Calculated properties

KAu$_3$Sn$_3$ (space group Pmmn, orthorhombic)
functional: r²SCAN
formation energy: -0.27 eV/atom

In$_2$ZrSe$_3$ (space group P2$_1$/m, monoclinic)
functional: DD-r2SCANH with spin-orbit coupling
excess of the least direct gap over the band gap by DD-r2SCANH: 0.06 eV

Ca$_2$PbO$_4$ (space group Pbam, orthorhombic)
functional: DD-r2SCANH with spin-orbit coupling
computed band gap: 3.61 eV
experiment: band gap = 2.94 eV (orthorhombic, powder)

chalcopyrite CuBSe2 (space group I-42d), (102) surface
functional: RPBE
remark: relaxed again to a volume 9% larger than its try's
adsorption energy of CO by RPBE: -0.64 eV

Ag$_8$Ge$_3$SiSe$_4$S$_8$ (space group Cm, monoclinic)
functional: r2SCANh
computed band gap with spin-orbit coupling: 1.58 eV
density: 5.00 g/cm³
energy above competing phases: 19 meV/atom

KAlTe$_2$ (space group I4/mcm, tetragonal), (110) slab, atoms: as cut
functional: r2SCAN+rVV10
semilocal ionisation energy: 2.75 eV
semilocal electron affinity: 0.66 eV

η-Ta2N3 (space group Pnma), (101) surface
functional: GGA-PBEsol
surface energy: 1.93 J/m2

La3Cd (space group Pm-3m)
functional: r²SCAN
net magnetic moment: 0.00 μB/atom